Simulation summary

At the r2SCANh level, diaspore (aluminum oxyhydroxide) [Pnma] shows a ΔH$_f$ of -2.52 eV/atom. Measurements on it find a formation enthalpy of -999.4 kJ/mol, or -2.59 eV/atom (diaspore, 298.15 K).
According to PET-OMat (a learned potential that was trained on PBE), at its own relaxed structure and not DFT's, rock-salt HfC [Fm-3m] has a mean atomic volume of 12.5 Å3/atom.
According to AM05, V$_4$AlS$_8$ [F-43m] has a mean atomic volume of 16.6 Å3/atom.
At the SCAN level, Cu$_2$Cs$_3$I$_5$ [Pnma] shows a lattice parameter a of 10.241 Å, a b lattice parameter of 11.704 Å and a lattice parameter c of 14.343 Å. When it is measured, a = 10.147, b = 11.675, c = 14.386 Å (diffraction, on the paper's own axes).
According to revTPSS, rhombohedral cesium germanium bromide has a lattice parameter a of 7.958 Å and a lattice parameter c of 10.007 Å. Experimentally, CsGeBr3 (R3m) has a = 7.905, c = 9.976 Å (powder X-ray diffraction).
At the optB86b-vdW level, samarium oxide (Sm$_2$O$_3$) [C2/m] shows a ΔH$_f$ of -3.60 eV/atom. In experiments on Sm2O3 (C2/m), the formation enthalpy is -437.9 kcal/mol (monoclinic, 298 K).
According to PBEsol, vacancy-ordered double perovskite Rb2TeBr6 [Fm-3m] has a lattice parameter a of 10.722 Å. Experiment gives it a = 10.713 Å (X-ray diffraction).
At the PBEsol level, GdCOB (Ca$_4$GdO(BO$_3$)$_3$) [Cm] shows a ΔH$_f$ of -3.04 eV/atom.